1. Cs2SnSiO4 (P-3m1): r2SCAN (remark: doubtful: it includes the strain energy of another functional's geometry) energy of formation -1.2 eV per atom
2. NbSi3C2Ge2 (P3m1): rev-vdW-DF2 energy of formation 0.2 eV per atom
3. ordered Cd0.25Zn0.75S0.75Se0.25 (Cm), under biaxial strain of +1.6% in the (001) plane, other dimensions fixed: PBE static permittivity 10
4. PdSi (Fm-3m): r2SCAN volume 16 Å³ per atom [measured: PdSi (Pnma): volume 14.65 Å³/atom (diffraction)]
5. O6PbSnTi2 (P4/mmm): PBEsol (remark: without LO-TO splitting) top optical phonon 710 cm⁻¹
6. NNaO2 (Imm2): PBEsol lowest optical phonon at the zone centre (negative if imaginary) 128.7 cm⁻¹, mean electronic relative permittivity 2.280, long-wavelength refractive index (mean over directions) 1.510 [measured: refractive index 1.4125 (single crystal, at 576.2 nm, middle principal value)]
7. bcc Co: PBE density of states within about 0.2 eV of the Fermi level 1.413 states/eV per atom, mean Fermi velocity 3.360 10⁵ m/s, spin polarisation near the Fermi level -79.43 %, largest spin moment on one atom 1.767 μB [measured: Co (Im-3m): ordered moment 1.7 μB (film, for Co)]
8. TeZn (P6_3/mmc): r2SCAN (remark: doubtful: it includes the strain energy of another functional's geometry) energy relative to the zinc blende structure 359.2 meV/atom